DFT results

Task: estimate the r2SCAN meta-GGA result for a neutral V_Rh center (site 2 of 3) in La2Rh4ZnGa3 (P-4m2) (30-atom supercell).
Answer: mean radial shift ⟨Δr⟩ of the defect's first neighbours (negative if inward) -0.132 Å and maximum atomic displacement in the host lattice 0.158 Å

Task: estimate the r2SCAN meta-GGA result for Ta substituting for Ti in AgCrTiS4 (I212121) (1 in 4).
Answer: lattice constant a 7.174 Å, b-axis length 7.362 Å, unit-cell edge length c 10.25 Å, average distance from the dopant site to its 6 nearest neighbors 2.462 Å and ΔV_atom/V_atom 0.372 %

Task: estimate the DFT (PBEsol) result for Nb5W3 (Cmmm).
Answer: aggregate shear-wave velocity VS 2.247 km s⁻¹ and θD^el 295.4 K

Q: What does PBEsol+D3(BJ) give for a neutral V_Ga center (site 4 of 4) in Ga4AlP3As2 (Cm) (30-atom cell, μi = μi(pure element)) (remark: doubtful: it includes the strain energy of another functional's geometry)?
A: The formation energy E_f is 4.39 eV.

Q: What does HSE03 give for the (10-10) surface of hcp Ba (P63/mmc) (3.8-Å-thick slab) (remark: doubtful: it includes the strain energy of another functional's geometry)?
A: The surface energy γ is 0.37 J m⁻².

Task: estimate the HSE06 hybrid DFT result for the (110) surface of Ta2MnFe (P4/mmm) (4.3-Å-thick slab).
Answer: N(E) within ~0.2 eV of EF 0.549 states/eV per atom, electron spin polarization in an energy window around EF -21.90 % and largest on-site spin moment 3.440 μ_B

Q: What does DFT-LDA give for the (100) surface of UGeTe (I4/mmm) (4.1-Å-thick slab)?
A: The net magnetization is 0.65 Bohr magnetons per atom.

Task: estimate the HSE06 hybrid DFT result for a film, in (10-10) orientation, of La3RuIn (thickness ≈ 13 Å, indices referred to the ordered cell).
Answer: N(E) within ~0.2 eV of EF 0.520 states/eV per atom

Q: What does DFT (PBEsol) give for a Zn_Al center (next to 11 Al and 1 Ge) in Al8Ge (I4/mmm) (1 of 24 replaced)?
A: The N(E) within ~0.4 eV of EF is 0.440 states/eV per atom.

Task: estimate the r2SCAN meta-GGA result for a neutral Ge_Sn center (site 2 of 2) in SnGe2Si2 (Imm2) (30-atom supercell).
Answer: mean radial shift ⟨Δr⟩ of the defect's first neighbours (negative if inward) -0.133 Å and maximum atomic displacement in the host lattice 0.136 Å

Q: What does r2SCAN meta-GGA give for a neutral Li_i center in LaZr2NbO8 (I-4) (24-atom supercell)?
A: The maximum atomic displacement in the host lattice is 0.223 Å.

Q: What does optB88-vdW give for Ti2NbC2N (I4mm)?
A: The N(E) within ~0.2 eV of EF is 0.362 states/eV per atom.

Task: estimate the r2SCAN meta-GGA result for a Ni_Si center in Sc5SiS4 (I4/m) (1 of 4 replaced).
Answer: substitution energy 1.04 eV

Q: What does r2SCAN meta-GGA give for an As_Te center (site 1 of 2) in Cd3Hg3S4Te2 (P3m1) (1 of 6 replaced)?
A: The lattice constant a is 4.291 Å, the unit-cell edge length c is 21.29 Å, the average distance from the dopant site to its 4 nearest neighbors is 2.567 Å and the ΔV_atom/V_atom is -1.478 %.

Task: estimate the r2SCAN meta-GGA result for FePd3 (P63/mmc).
Answer: N(E) within ~0.4 eV of EF 0.652 states/eV per atom, electron spin polarization in an energy window around EF -40.09 % and largest on-site spin moment 3.568 μ_B
In the lab, FePd3 (Pm-3m) shows an ordered moment of 3 μB (for Fe, a preliminary value, reduced to 0 K, by neutron diffraction, on an ordered as-cast sample).

Q: What does HSE06 hybrid DFT give for the (001) surface of α-cristobalite SiO2 (P41212) (7.0-Å-thick slab)?
A: The surface energy γ is 2.13 J m⁻².
In the lab, SiO2 (amorphous) shows a mean surface energy of 0.27 J/m² (surface enthalpy).

Task: estimate the TPSSh result for a Cd_Rh center in CuRhSnSe4 (Imma) (1 of 4 replaced) (remark: doubtful).
Answer: total spin magnetic moment of the cell 0.478 μ_B and largest on-site spin moment 0.042 μ_B

Task: estimate the DFT (PBEsol) result for the (100) surface of TiRu4Ge3 (I4/mmm) (4.2 Å film).
Answer: surface energy γ 1.91 J m⁻²

Task: estimate the DFT-LDA result for Zn2SeTe (R3m).
Answer: calculated largest gap near EF 0.305 eV and calculated energy separation between the highest filled and lowest empty states 0.305 eV
When ZnSe0.5Te0.5 (alloy, F-43m) is measured, the band gap is 2.3 eV.

Task: estimate the r2SCAN meta-GGA result for Au substituting for Ni in MgNiSi (P4/nmm) (1 in 8).
Answer: lattice constant a 3.906 Å, unit-cell edge length c 6.021 Å, average distance from the dopant site to its 4 nearest neighbors 2.496 Å and ΔV_atom/V_atom 2.901 %

Q: What does MACE-MPA-0 (machine-learned potential) give for BaSrTe2 (P4/mmm)?
A: The formation energy from the elements is -1.77 eV/atom.

Q: What does r2SCAN meta-GGA give for CoPdNi4B2 (Pm)?
A: The N(E) within ~0.4 eV of EF is 0.711 states/eV per atom, the electron spin polarization in an energy window around EF is -33.15 % and the largest on-site spin moment is 1.780 μ_B.

Task: estimate the DFT (PBEsol) result for Mg substituting for Al in Al6Ge5 (R-3c) (1 in 24).
Answer: substitution energy 0.11 eV

Q: What does HSE06 hybrid DFT give for the (11-20) surface of Ta2V2CN3 (P3m1) (7.8-Å-thick slab)?
A: The N(E) within ~0.2 eV of EF is 0.270 states/eV per atom.